r2SCAN+rVV10 run on Bi (I4_1/a) finished: mean atomic volume = 37 Å3/atom [experimental value: Bi (R-3m): volume 35.39 Å³/atom (diffraction)]
r2SCAN run on Nb3Ge (P4_2/n), spin polarisation off finished: density ρ = 8.34 g/cm^3, cohesive energy of the solid = 6.17 eV/atom, N(EF) = 0.602 per eV per atom [experimental value: Nb3Ge (β-W type, Pm-3n): density 8.47 g/cm³ (X-ray density)]
r2SCAN run on MgFeAs (P4/nmm), no spin finished: formation energy per atom = -0.2 eV/atom
r2SCAN+U run on Mn4SiO10 (P-421m) finished: mean atomic volume = 9 Å3/atom
r2SCAN+rVV10 run on Y3RuSb6 (Pbcm) finished: density ρ = 7.07 g/cm^3, E_compound − E_competing phases = 118 meV per atom, cohesive energy of the solid = 4.46 eV/atom, N(EF) = 0.47 per eV per atom
r2SCAN run on AlBN2 (Pmc2_1) finished: formation energy per atom = -1.4 eV/atom
HSE06 run on Al6TaV3O16 (P-1) finished: calculated lowest direct bandgap = 3.04 eV, density ρ = 4.48 g/cm^3, E_compound − E_competing phases = 10 meV per atom
r2SCAN+rVV10 run on MgSc2Te4 (R-3m) finished: calculated bandgap energy = 1.2 eV
HSE06 run on Cs4CuSb3 (P2_1) finished: calculated bandgap energy = 0.9 eV
r2SCAN+U run on SrFeP2O7 (P2_1/c) finished: net magnetic moment μ = 0.0 μB/atom
r2SCAN+rVV10 run on Li2MgAs2 (Cm) finished: O2 mass uptake (step 1) = 8.5 %
r2SCAN run on Fe4Ru7PdSn4 (P-43m) finished: B0 = 212 GPa
r2SCAN+rVV10 run on GaSiAsO5 (P1) finished: formation energy per atom = -2.2 eV/atom
r2SCAN run on PbCu6O8 (Fm-3m) finished: formation energy per atom = -0.8 eV/atom
r2SCAN+rVV10 run on SnNbO3 (P21/c) finished: mean atomic volume = 15 Å3/atom
r2SCAN run on ZnFe3N4 (P-43m) finished: mean atomic volume = 11 Å3/atom
r2SCAN+U+rVV10 run on Fe9(OH)27·5H2O (P1) finished: mean atomic volume = 8 Å3/atom
r2SCAN run on Cu2Fe3S3 (I-4m2) finished: net magnetic moment μ = 1.2 μB/atom
r2SCAN+rVV10 run on Y2Te2S (Pnma) finished: density ρ = 5.70 g/cm^3, E_compound − E_competing phases = 63 meV per atom, cohesive energy of the solid = 5.22 eV/atom
r2SCAN+rVV10 run on GeP (Fm-3m) finished: mean atomic volume = 17 Å3/atom [experimental value: GeP (C2/m): volume 20.75 Å³/atom (90 K, diffraction)]
r2SCAN run on InPaO4 (P2/c) finished: B0 = 129 GPa
r2SCAN run on Mn2CoGa (Imm2) finished: net magnetic moment μ = 0.0 μB/atom [experimental value: Mn2CoGa (F-43m): saturation moment per atom 0.505 μB (polycrystal, SQUID magnetometry at 5 K in 5 T)]
r2SCAN run on CrNiSi2 (P-3m1) finished: net magnetic moment μ = 0.0 μB/atom
r2SCAN run on Ba2PF (C2/c) finished: formation energy per atom = -2.3 eV/atom